DFT results

EAM (force field) gives Fe (space group I4/mmm) (+1.6% biaxial strain in the (001) plane) (remark: doubtful: it relaxed to a cell whose proportions differ from the given one's by over 8%) a volume of 11.3 Å³ per atom. In the lab, unstrained Fe (Im-3m) shows a volume of 11.64 Å³/atom (10 K, diffraction).
SevenNet-l3i5+D3(BJ) (machine-learned potential) gives ordered Ge0.75Sn0.25O2 (space group C2/m) a volume of 10.2 Å³ per atom.
DFT-PBEsol predicts that intermetallic Hf2Au3In3 (space group Amm2) has a volume of 19.4 Å³ per atom.
DFT-PBE predicts that lead mercury sulfide (Pb2HgS3) (space group P-3m1) has a volume of 25.1 Å³ per atom.